crystal & symmetry & case & method & remark & result & lab value \\
\hline
Al$_{2}$S$_{3}$ & Cc & - & PET-OMAD-S+D3(BJ) (machine-learned potential) & - & mean atomic volume 20.1 A^3/atom & - \\
AlAs$_{5}$N$_{3}$P$_{3}$ & P3m1 & - & PET-OMat-S (machine-learned potential) & - & enthalpy of formation 0.34 eV/atom & - \\
LiNbO3-type O$_{3}$SnZn & - & uniaxial strain ∥ [0001]: +2.25%, transverse dimensions constant & DFT-r2SCAN & - & strain energy 4.747 meV/atom; uniaxial stress (tension positive) 5.945 GPa & - \\
CdNa$_{2}$STe & P3m1 & - & DFT-PBEsol & - & mean atomic volume 25.7 A^3/atom & - \\
PtReTi$_{2}$ & P4/mmm & - & MACE-MPA-0 (machine-learned potential) & - & enthalpy of formation -0.70 eV/atom & - \\
AsBi$_{3}$Sn$_{2}$Zn$_{2}$ & C2 & - & DFT-PBEsol & - & mean atomic volume 31.5 A^3/atom & - \\
ordered In$_{0.8}$Al$_{0.2}$Sb$_{0.6}$P$_{0.4}$ & Cm & +1% (001) biaxial strain & DFT-HSE06 & - & computed E$_{g}$ 0.71 eV & - \\
AlGa$_{2}$NP$_{2}$ & Imm2 & -2% (001) biaxial strain & PBEsol on HSE06 bands with spin–orbit coupling & doubtful & ⟨μ$_{h}$⟩ in the strained plane (300 K) 217.8 cm²/(V s) & - \\
As$_{2}$CaN$_{4}$ & Cc & - & DFT-HSE06 & - & computed E$_{g}$ 3.55 eV & - \\
CuGaO$_{2}$ & Pna2$_{1}$ & - & MACE-MPA-0 (machine-learned potential) & without LO-TO splitting & top zone-centre optical mode 647 cm^-1 & CuGaO2 (rhombohedral delafossite, R-3m): highest zone-centre phonon 729 cm⁻¹ (Raman spectroscopy) \\
ScInN2 & Pmm2 & - & DFT-PBEsol & without LO-TO splitting & top zone-centre optical mode 600 cm^-1 & - \\
H$_{5}$K$_{2}$Ti & P4/mmm & - & DFT-PBEsol & - & enthalpy of formation -0.13 eV/atom & - \\
Ge$_{4}$SiSn & P3m1 & - & DFT-PBEsol & - & mean atomic volume 24.2 A^3/atom & - \\
Nb$_{2}$NiO$_{6}$ & C2/m & - & PBEsol+SOC & - & total magnetic moment per atom 0.22 μB per atom & - \\
Hf3NbN4 & Pmmm & - & DFT-HSE06 & - & electronic DOS in a window of about ±0.2 eV centered on the Fermi energy 0.281 states/eV per atom & - \\
Br$_{6}$KPb$_{2}$Tl & R3 & - & DFT-PBEsol & - & average electron effective mass 0.70 m₀ & - \\
ordered AgAl$_{0.5}$Ga$_{0.5}$S$_{2}$ & I$\bar{4}$ & - & DFT (LDA) & doubtful: it includes the strain energy of another functional's geometry & enthalpy of formation -0.69 eV/atom & - \\
CK$_{4}$N$_{4}$Si & C2/m & - & DFT-PBEsol & - & mean atomic volume 19.6 A^3/atom & - \\
Al$_{3}$Mo$_{2}$Ni & R$\bar{3}$m & - & PET-OMat-S (machine-learned potential) & without LO-TO splitting & top zone-centre optical mode 567 cm^-1 & - \\
AlO$_{4}$V & Cmcm & - & PBEsol0 & - & computed E$_{g}$ 5.41 eV & - \\
Ba2InBiO6 & Fm-3m & - & MACE-MPA-0+D3(BJ) (machine-learned potential) & - & mean atomic volume 15.5 A^3/atom & - \\
ordered Sn$_{0.25}$Ge$_{1.75}$C & P3m1 & uniaxial strain ε = +1% along [11$\bar{2}$0] & DFT-r2SCAN & - & lowest zone-center optical phonon frequency (negative if imaginary) 46.50 cm^-1 & - \\
Mg2Zn3SSe4 & R3m & +1.6% biaxial strain in the (10-10) plane & DFT (LDA) & - & computed E$_{g}$ 1.11 eV & - \\
Al$_{3}$AuP$_{4}$ & P3m1 & - & WC & - & electronic DOS in a window of about ±0.2 eV centered on the Fermi energy 0.299 states/eV per atom & - \\